DFT results

In the lab, OsP2 (Pnnm) shows a formation enthalpy of -33 kcal/mol (298 K).
Task: estimate the revPBE+D3 result for marcasite-type OsP2 (Pnnm).
Answer: formation energy from the elements -0.65 eV atom⁻¹

Q: What does r²SCAN+D3 give for orthorhombic NaMnF3 (Pnma, #62)?
A: The formation energy from the elements is -2.95 eV atom⁻¹.

Q: What does r²SCAN+D3 give for lacunar spinel GaV4Se8 (F-43m, #216)?
A: The formation energy from the elements is -0.92 eV atom⁻¹.

Task: estimate the revPBE result for triclinic TlSbS2.
Answer: formation energy from the elements -0.34 eV atom⁻¹

Q: What does r²SCAN+D3 give for full-Heusler Ni2ZrSn?
A: The formation energy from the elements is -0.53 eV atom⁻¹.

In experiments on CsIO3 (phase not stated), the formation enthalpy is -525.9 kJ/mol (298 K).
Task: estimate the vdW-DF-cx result for rhombohedral CsIO3 (R3m, #160).
Answer: formation energy from the elements -1.06 eV atom⁻¹

Experimentally, Zn3As2 (P42/nmc) has a formation enthalpy of -136 kJ/mol.
Q: What does r²SCAN+rVV10 give for tetragonal Zn3As2 (P4_2/nmc, #137)?
A: The formation energy from the elements is -0.20 eV atom⁻¹.

Task: estimate the DFT (r2SCAN) result for CdP4 (P21/c).
Answer: formation energy from the elements -0.14 eV atom⁻¹

Task: estimate the rVV10 result for zircon-type YbVO4.
Answer: formation energy from the elements -2.93 eV atom⁻¹

Measurements on ZrB2 (P6/mmm) find a formation enthalpy of -76.7 kcal/mol (298 K).
Q: What does PET-MAD (a learned potential that was trained on r²SCAN), at its own relaxed structure and not DFT's give for AlB2-type ZrB2?
A: The formation energy from the elements is -1.07 eV atom⁻¹.

Experiment gives Sb2Te3 (R-3m) a formation enthalpy of -56.5 kJ/mol (rhombohedral, 298 K).
Task: estimate the AM05 result for rhombohedral Sb2Te3 (R-3m, #166).
Answer: formation energy from the elements -0.11 eV atom⁻¹

Q: What does optB86b-vdW give for orthorhombic CsHoZnTe3 (Cmcm, #63)?
A: The formation energy from the elements is -1.11 eV atom⁻¹.

Task: estimate the PBE0 result for cubic CeRu4Sb12 (Im-3, #204).
Answer: formation energy from the elements -0.52 eV atom⁻¹

In experiments on NaI (Fm-3m), the formation enthalpy is -1.49 eV/atom (298 K).
Task: estimate the PET-OMATPES (a learned potential that was trained on r²SCAN), at its own relaxed structure and not DFT's result for NaI (Fm-3m).
Answer: formation energy from the elements -1.50 eV atom⁻¹

Q: What does hybrid DFT (HSE06) give for orthorhombic GdScS3 (Pnma, #62)?
A: The formation energy from the elements is -2.22 eV atom⁻¹.

Experimentally, Na2WO4 (Fd-3m) has a formation enthalpy of -369 kcal/mol (298 K).
Q: What does DFT (PBEsol) give for Na2WO4 (Fd-3m)?
A: The formation energy from the elements is -2.17 eV atom⁻¹.

Measurements on Mg2Ge (Fm-3m) find a formation enthalpy of -27.53 kcal/mol (298 K).
Q: What does DFT (r2SCAN) give for antifluorite Mg2Ge (Fm-3m)?
A: The formation energy from the elements is -0.35 eV atom⁻¹.

Q: What does hybrid DFT (HSE06) give for monoclinic NbPt3 (P2_1/m, #11)?
A: The formation energy from the elements is -0.81 eV atom⁻¹.

Q: What does HSE06+D3 give for orthorhombic ZnAs (Pbca, #61)?
A: The formation energy from the elements is -0.18 eV atom⁻¹.

Q: What does revTPSS give for Ba2NiWO6 (Fm-3m)?
A: The formation energy from the elements is -2.36 eV atom⁻¹.

Q: What does DFT-LDA give for KEuPSe4 (P21/m)?
A: The formation energy from the elements is -0.98 eV atom⁻¹.

Task: estimate the RPBE result for Mn15Si26 (I-42d).
Answer: formation energy from the elements -0.38 eV atom⁻¹

Q: What does vdW-DF-cx give for jamesonite (Pb4FeSb6S14) (remark: it relaxed far from the starting structure)?
A: The formation energy from the elements is -0.40 eV atom⁻¹.

As measured, Th3N4 (R-3m) has a formation enthalpy of -1290 kJ/mol, or -1.9105 eV/atom (298 K).
Task: estimate the DFT (r2SCAN) result for Th3N4 (R-3m).
Answer: formation energy from the elements -1.84 eV atom⁻¹

Task: estimate the PBE+U result for monoclinic Li2MoO3(TeO3) (P2_1/c, #14).
Answer: formation energy from the elements -1.95 eV atom⁻¹

Task: estimate the hybrid DFT (HSE06) result for hexagonal CeNi2Al3 (P6/mmm, #191).
Answer: formation energy from the elements -0.66 eV atom⁻¹

Task: estimate the BEEF-vdW result for orthorhombic InVO4.
Answer: formation energy from the elements -2.07 eV atom⁻¹

In experiments on GeTe (R3m), the formation enthalpy is -33.5 kJ/mol.
Q: What does r²SCAN, corrected for spin-orbit coupling give for beta-GeTe?
A: The formation energy from the elements is 0.01 eV atom⁻¹.

Experiment gives ScPt (Pm-3m) a formation enthalpy of -209.6 kJ/mol.
Task: estimate the hybrid DFT (HSE06) result for B2 ScPt (Pm-3m).
Answer: formation energy from the elements -1.34 eV atom⁻¹

Task: estimate the r²SCAN+rVV10, corrected for spin-orbit coupling result for tetragonal FeTe (P4/nmm, #129).
Answer: formation energy from the elements -0.10 eV atom⁻¹

Task: estimate the PBE0 result for monoclinic InNbO4 (P2/c, #13).
Answer: formation energy from the elements -2.35 eV atom⁻¹

Measurements on LaC2 (I4/mmm) find a formation enthalpy of -17 kcal/mol (298 K).
Task: estimate the DFT-LDA result for tetragonal LaC2 (I4/mmm, #139).
Answer: formation energy from the elements -0.10 eV atom⁻¹